DFT results

Ni9Zr2Mg in P4/mmm, tetragonal / r2SCAN / reflectance (λ = 450 nm) 61 % / reflectance (λ = 550 nm) 62 % / reflectance (λ = 633 nm) 67 % / reflectance (λ = 650 nm) 67 %
FeNa4H6 in P4/mnc, tetragonal / r2SCAN / effective mass of holes in the a–b plane 20 mₑ / hole effective mass along the c axis 21 mₑ
Fr2V3O8 in P4bm / HSE06 / calculated energy gap 3.09 eV
Cr2LaSr3O8 in Amm2, orthorhombic / r²SCAN+U / energy separation to the next valence band of the same spin 0.22 eV
Mn2Rh4GaGe in R-3m / r2SCAN / rigidity modulus 97.6 GPa / Young's modulus (Y) 253 GPa / Poisson's coefficient ν 0.29 / ρ_calc 10.1 g/cm3 / bulk modulus 205 GPa / universal anisotropy index A^U 0.11
W3Eu2O12 in C2/c, monoclinic / r2SCAN / μ_0M_s 0.59 T
Fe3Nb in R-3m, rhombohedral / r2SCAN / V/N 13.3 Å^3/atom
MgCa2 in P4/mmm, tetragonal / r2SCAN / lightness in the CIE L*a*b* color space 81 / a* value 8 / b* coordinate in CIELAB colour space 4 / CIE 1976 a,b chroma 9
Al3KGe2O9 in P6_3/mmc, hexagonal / r2SCAN / heat of formation -2.63 eV atom⁻¹
SnAgBr3 in P2_1/m, monoclinic / r²SCAN+rVV10 / V_zz at the Ag nucleus 4.16 ×10²¹ V/m² / quadrupole asymmetry parameter for silver 0.36 / V_zz at the Sn nucleus -7.56 ×10²¹ V/m² / quadrupole asymmetry parameter for tin 0.30
C18H16N2O6 in P-1 / r²SCAN+rVV10 / V/N 9.2 Å^3/atom; vs observed: volume 9.69 Å³/atom (100 K, diffraction)
Fe3O16P2 in P-1, triclinic / r²SCAN+U+rVV10 shifted to the HSE06 gap / n_∞ 1.69 / optical dielectric constant 2.87 / real refractive index (589 nm) 1.75 / double refraction at long wavelengths 0.182 / birefringence Δn at 589 nm 0.226 / lowest photon energy with direct absorption coefficient α_dir ≥ 1 μm⁻¹ 2.81 eV